Simulation summary

Ni2InSb3 (space group P2, monoclinic) (without spin polarization) was studied in r2SCAN+rVV10, where its V/N equals 22.4 Å3/atom.
Within r2SCAN, Mn2FeGe (space group I-4m2, tetragonal) is found to have a V/N of 13.0 Å3/atom.
Within r2SCAN+rVV10, OsSbTe (space group P21/c) is found to have a V/N of 22.4 Å3/atom.
SiAs2Se5 (space group P-1, triclinic) was studied in r2SCAN+rVV10, where its V/N equals 27.1 Å3/atom.
FeSc3O6 (space group C2/c, monoclinic) was studied in r2SCAN+U, where its V/N equals 11.5 Å3/atom.
Within r2SCAN, B2O3 (boric oxide) (space group Cmc2_1, orthorhombic) is found to have a V/N of 7.4 Å3/atom. As measured, B2O3 (P3121) has a volume of 9.05 Å³/atom (diffraction).
Ba2La2NiAs4 (space group Ibam, orthorhombic) was studied in r2SCAN, where its V/N equals 29.6 Å3/atom.
MnNb7Se14 (space group P-6, hexagonal) was studied in r2SCAN+rVV10, where its V/N equals 22.9 Å3/atom.